Computed values

Crystal; Symmetry; System; Functional; Computed bandgap energy [eV]; measured
Y2Sc2InN5; C2/m; -; LDA; 0.65; -
Ge4Te3Se; -; sheet; HSE06; 1.29; -
Ge4Si3C; R3m; -; PBEsol; 0.00; -
BiSbGa2Te6; Pm; two-dimensional crystal, 2L; LDA; 0.23; -
ordered Sn0.5Si2.5N4; Pm; -; HSE06@PBE; 4.51; -
ordered Y2Se0.5S0.5Te2; Imm2; (100) surface, t_film = 4.4 Å; LDA; 0.00; -
MnW; Pm-3m; -; PBEsol; 0.00; -
CoCuSbAs; P3m1; (11-20) surface, t_film = 3.8 Å; PBE; 0.00; -
Cu3Pt; Pm-3m; (111) surface, t_film = 6.4 Å; PBE; 0.00; bulk Cu3Pt (ordered L1_2, Pm-3m): band gap = 0 eV (metallic, no gap)
Sc2SiGeO7; Cm; -; revPBE; 4.35; -
NaAgO2; C2/m; (100) surface, 8.4 Å film; PBEsol+D3(BJ); 0.50; -
GeCSi2O8; P3; -; PBE; 4.04; -
ZnSnSb2; I-42d; (110) surface, t_film = 6.6 Å; AM05; 0.00; bulk ZnSnSb2 (chalcopyrite, I-42d): band gap = 0.4 eV
Al2MnCu; P4/mmm; (110) surface, t_film = 8.0 Å; PBE; 0.00; -
hydrophilite (CaCl2); -; -; HSE06@PBE; 7.14; band gap = 10.5 eV (single crystal, XPS and quantum yield)
CsI3; Pnma; (001) surface, 15.7 Å film; SCAN; 2.16; bulk CsI3 (Pnma): band gap = 1.79 eV (single crystal)